RhPtSb (Pnma)
functional: DFT (r2SCAN)
formation energy: -0.31 eV per atom

TiN: the TiN(001) surface with 2 O, 1 W and 3 H added, structure a3b458
functional: our DFT code (PBEsol)
energy from the start: 1.01 eV

Li₂BaIr₃ (10-10) surface (P6/mmm)
functional: DFT (PBE)
surface energy: 1.00 J/m²

Y2Sn (P63/mmc), (10-12) surface
functional: DFT (r2SCAN)
surface energy: 1.03 J/m²

Zn₄S₃ (P-43m)
functional: DD-RSH-CAM with spin-orbit coupling
computed band gap: 1.34 eV

Na₃SbO₄ (P2/c)
functional: DFT (r2SCAN)
volume: 12.1 Å³ per atom
measured: volume 12.21 Å³/atom (diffraction)

CrRh₂Te₄ (C2/m)
functional: r²SCAN+rVV10
largest atomic moment: 3.48 μB
magnetisation: 0.00 T
size of the spin polarisation at Fermi level: 0.0 %
lead of parallel spins over the best other order: -21 meV per magnetic atom

YNi₂B₂C (I4/mmm)
functional: DFT (r2SCAN)
density: 6.18 g/cm³
energy above competing phases: -29 meV/atom
cohesive energy: 6.13 eV/atom
states at Fermi level: 0.55 per eV per atom

Sn in Si(001) exposed to F at Δμ_F = −0.1 eV
functional: VASP (PBE)
clearing potential: -0.626 eV
mean surface stress: 0.238 N/m
distance to a phase boundary: 0.020 eV
segregation energy: -0.0948 eV

In₂O₃ with 2 Sn added and 3 In removed (q = −1, structure 947994)
functional: our DFT code (PBEsol)
energy from the start: -0.15 eV

Heusler ScAg₂In
functional: DFT (PBE)
volume: 19.7 Å³ per atom
measured: volume 18.97 Å³/atom (diffraction)

RhZnSb (Pnma)
functional: DFT (r2SCAN)
density: 8.57 g/cm³
energy above competing phases: 228 meV/atom
cohesive energy: 3.39 eV/atom
states at Fermi level: 0.74 per eV per atom

calcium ferrite-type NaAlSiO₄
functional: DFT (r2SCAN)
net magnetic moment: 0.00 μB per atom

BaRe₂Si₂ (0 0 1) surface (I4/mmm)
functional: DFT (r2SCAN)
surface energy: 0.87 J/m²

Cu3SnS4 (I-42m)
functional: DFT (r2SCAN)
density: 4.73 g/cm³
energy above competing phases: -19 meV/atom
cohesive energy: 3.78 eV/atom
states at Fermi level: 0.48 per eV per atom
measured: density 4.56 g/cm³ (kuramite)

NaLi4 (R-3m)
functional: DFT (LDA)
volume: 21.8 Å³ per atom